| Compound | Space group | System | Method | Remark | Result | experiment |
|---|---|---|---|---|---|---|
| 1T-VSe2 | P-3m1 | +2% uniaxial strain along [0001], other dimensions held | AM05+SOC | - | D(E) averaged from about 0.2 eV below to about 0.2 eV above E_F 0.612 states/eV per atom; maximum atom-resolved spin moment 0.651 μB; largest absolute orbital contribution to an atom's magnetic moment 0.006 μB | - |
| YFe2P2 | I4/mmm | lattice fixed to that of YRu2P2 | GGA-PBEsol | - | D(E) averaged from about 0.2 eV below to about 0.2 eV above E_F 0.703 states/eV per atom | - |
| Pb3C2Ge | Imm2 | - | MS1 | - | D(E) averaged from about 0.2 eV below to about 0.2 eV above E_F 0.166 states/eV per atom | - |
| Heusler Co2MnSb | Fm-3m | at 3 GPa | LDA | - | D(E) averaged from about 0.2 eV below to about 0.2 eV above E_F 1.014 states/eV per atom; average Fermi velocity 2.321 10⁵ m/s; spin polarisation near the Fermi level -52.99 %; maximum atom-resolved spin moment 3.252 μB | - |
| CaMgZn2Al | I-4m2 | biaxial ε_∥ = -1.5%, (001) plane | SOGGA | - | D(E) averaged from about 0.2 eV below to about 0.2 eV above E_F 0.504 states/eV per atom; average in-plane stress (σ_xx + σ_yy)/2 (tensile > 0) -0.803 GPa | - |
| Ti2Mo | P4/mmm | - | mBEEF | - | D(E) averaged from about 0.2 eV below to about 0.2 eV above E_F 1.632 states/eV per atom | - |
| NiCoS2 | P-4m2 | - | r2SCAN+rVV10 | not the ground state | D(E) averaged from about 0.2 eV below to about 0.2 eV above E_F 0.685 states/eV per atom; average Fermi velocity 3.582 10⁵ m/s; spin polarisation near the Fermi level 47.99 %; maximum atom-resolved spin moment 1.569 μB | - |
| perovskite Ti3AlC | - | under uniaxial strain of +0.75% in the [110] direction | HSEsol | - | D(E) averaged from about 0.2 eV below to about 0.2 eV above E_F 0.417 states/eV per atom; strain-induced change in total energy 0.688 meV atom⁻¹; uniaxial normal stress (compression negative) 2.051 GPa | - |
| Sr3CaMg2 | P4/mmm | - | GGA-PBEsol | - | D(E) averaged from about 0.2 eV below to about 0.2 eV above E_F 0.957 states/eV per atom; Hill-averaged shear modulus G_H 10.72 GPa; Young's modulus (Voigt–Reuss–Hill average) 26.88 GPa; second-order elastic constant C11 26.53 GPa; second-order elastic constant C12 13.93 GPa; second-order elastic constant C13 14.80 GPa | - |
| HfCo3Al2 | P4/mmm | - | LDA | - | D(E) averaged from about 0.2 eV below to about 0.2 eV above E_F 0.535 states/eV per atom | - |
| TiAuIn2 | P4/mmm | under uniaxial strain of -2.4% in the [001] direction | HSE12s+SOC | - | D(E) averaged from about 0.2 eV below to about 0.2 eV above E_F 0.463 states/eV per atom; average Fermi velocity 5.062 10⁵ m/s; strain-induced change in total energy 3.231 meV atom⁻¹; uniaxial normal stress (compression negative) -2.539 GPa | - |
| PrIrSi | P4/nmm | - | MS-B86bl | 4f moments left out | D(E) averaged from about 0.2 eV below to about 0.2 eV above E_F 0.513 states/eV per atom; spin polarisation near the Fermi level 49.98 %; maximum atom-resolved spin moment 0.057 μB | - |
| hcp Cd | P63/mmc | at 1.5 GPa | r²SCAN | - | D(E) averaged from about 0.2 eV below to about 0.2 eV above E_F 0.200 states/eV per atom; average Fermi velocity 15.15 10⁵ m/s; direction-averaged Drude plasma frequency 8.080 eV; bare in-plane plasma frequency ω_p,ab 7.914 eV; bare c-axis plasma frequency ω_p,c 8.403 eV; direction-averaged resistivity scaling figure of merit (ρ_0λ) 12.19 10⁻¹⁶ Ω m² | - |
| HfZrAuZn | P4mm | - | HSE | - | D(E) averaged from about 0.2 eV below to about 0.2 eV above E_F 0.687 states/eV per atom; average Fermi velocity 2.864 10⁵ m/s | - |
| Ru2Si3 (ruthenium sesquisilicide) | I4/mmm | lattice fixed to that of Ru2Al3 | r²SCAN | doubtful: a missing or small moment may come from starting with too little spin, or none | D(E) averaged from about 0.2 eV below to about 0.2 eV above E_F 0.843 states/eV per atom | - |
| CoIn | Pm-3m | lattice fixed to that of RhIn | PBEsol+SOC | - | D(E) averaged from about 0.2 eV below to about 0.2 eV above E_F 0.927 states/eV per atom; maximum atom-resolved spin moment 0.612 μB; largest absolute orbital contribution to an atom's magnetic moment 0.039 μB | - |
| K2AuBr2Cl2 | Cmmm | biaxial ε_∥ = -1%, (001) plane | GGA-PBEsol | - | D(E) averaged from about 0.2 eV below to about 0.2 eV above E_F 0.405 states/eV per atom; strain-induced change in total energy 0.526 meV atom⁻¹; average in-plane stress (σ_xx + σ_yy)/2 (tensile > 0) -0.332 GPa | - |
| Sc2ZrO | Cmmm | - | HISS | - | D(E) averaged from about 0.2 eV below to about 0.2 eV above E_F 0.531 states/eV per atom; average Fermi velocity 4.478 10⁵ m/s | - |
| Hg5SSe4 | I4/mmm | - | LDA (VWN) | - | D(E) averaged from about 0.2 eV below to about 0.2 eV above E_F 0.480 states/eV per atom | - |
| W5Cu | Cmmm | on the lattice of W5Ag | HSE | - | D(E) averaged from about 0.2 eV below to about 0.2 eV above E_F 0.500 states/eV per atom | - |
| Zn4OTe3 | P-43m | - | AM05 | doubtful | D(E) averaged from about 0.2 eV below to about 0.2 eV above E_F 0.267 states/eV per atom | - |
| Hf2AlN | P63/mmc | lattice fixed to that of Ti2AlN | HSE | - | D(E) averaged from about 0.2 eV below to about 0.2 eV above E_F 0.289 states/eV per atom | - |
| TiPdTe4 | P-3m1 | - | OFR2 | doubtful: the average over energy may be far from the value at the Fermi level itself, and can even change the other way | D(E) averaged from about 0.2 eV below to about 0.2 eV above E_F 0.514 states/eV per atom | - |
| Ta2PdSi2 | Immm | lattice fixed to that of Zr2PdSi2 | r²SCAN | - | D(E) averaged from about 0.2 eV below to about 0.2 eV above E_F 0.306 states/eV per atom | - |
| Ti2WAl | Fm-3m | - | LDA (VWN) | - | D(E) averaged from about 0.2 eV below to about 0.2 eV above E_F 0.709 states/eV per atom; average Fermi velocity 3.104 10⁵ m/s | - |
| HfPdAgGa | F-43m | - | HSE | - | D(E) averaged from about 0.2 eV below to about 0.2 eV above E_F 0.271 states/eV per atom; average Fermi velocity 6.772 10⁵ m/s; Hill-averaged shear modulus G_H 18.25 GPa; Young's modulus (Voigt–Reuss–Hill average) 52.53 GPa; second-order elastic constant C11 145.0 GPa; second-order elastic constant C12 143.9 GPa | - |
| HfPd2Au | I4/mmm | - | rVV10 | - | D(E) averaged from about 0.2 eV below to about 0.2 eV above E_F 0.329 states/eV per atom; average Fermi velocity 6.021 10⁵ m/s | - |
| CsKSbF6 | P3m1 | on the lattice of CsKBiF6 | GGA-PBEsol | - | D(E) averaged from about 0.2 eV below to about 0.2 eV above E_F 0.484 states/eV per atom | - |
| FeB (iron monoboride) | Pnma | lattice fixed to that of VB | LDA | - | D(E) averaged from about 0.2 eV below to about 0.2 eV above E_F 1.005 states/eV per atom; spin polarisation near the Fermi level -55.84 %; maximum atom-resolved spin moment 1.337 μB | unstrained FeB (Pnma): ordered moment = 1.1 μB (for Fe, 4 K, magnetisation) |
| Y2ZrScP2 | Immm | - | WC | - | D(E) averaged from about 0.2 eV below to about 0.2 eV above E_F 1.117 states/eV per atom | - |
| 1T-titanium diselenide | - | +4.5% shear, axes [1-100] and [0001] | rVV10 | - | D(E) averaged from about 0.2 eV below to about 0.2 eV above E_F 0.339 states/eV per atom; average Fermi velocity 3.324 10⁵ m/s; strain-induced change in total energy 1.733 meV atom⁻¹; τ 0.521 GPa | - |
| RuSi2 | Fm-3m | - | r²SCAN | - | D(E) averaged from about 0.2 eV below to about 0.2 eV above E_F 0.692 states/eV per atom; average Fermi velocity 6.018 10⁵ m/s | - |